Simulation summary

Formula & Symmetry & System & experimental value & Functional & Remark & Result \\
\hline
Ag3Cu3Sn2 & Amm2 & uniaxial strain ∥ [010]: -0.5% & - & GGA-PBE & - & longest center-to-vertex distance in the Sn coordination polyhedron 3.303 Å; mean transverse strain ε_trans 0.184 % \\
ZrNb7N8 & C2/m & under biaxial strain of +2% in the (010) plane, other dimensions fixed & - & GGA-PBE & - & average nearest-neighbor distance 2.222 Å; minimum distance from N to its nearest neighbors 2.204 Å; longest center-to-vertex distance in the N coordination polyhedron 2.423 Å \\
rock-salt titanium nitride & Fm-3m & -0.75% equibiaxial strain in (001) & - & AM05 & without LO-TO splitting & highest phonon wavenumber at q = 0 (without LO–TO splitting) 560 cm^-1 \\
antimony sulfoiodide & Pnma & [010]–[100] shear strain: +4.5% & unstrained SbSI (Pnma): band gap = 1.9 eV (powder, room-temperature diffuse reflectance) & HSE06@PBE & - & theoretical band gap 2.11 eV \\
GeSb2STe3 & R3m & - & - & HSE & doubtful: the step to a band edge, which was taken from another method's bands, may not hold here & theoretical min. direct gap 0.180 eV \\
GaAl2BAs4 & Cm & - & - & GGA-PBEsol & doubtful: the gap is so narrow that the bands may be inverted & electron effective mass m* 0.22 m₀ \\
beta-CoGa & - & - & volume = 11.98 Å³/atom (diffraction) & r²SCAN & - & mean atomic volume 11.5 Å³ per atom \\
HfSiC2 & P63mc & under biaxial strain of +1.6% in the (0001) plane, other dimensions fixed & - & mBJ & doubtful & hole eff. mass (directional harmonic avg.) 1.411 m₀ \\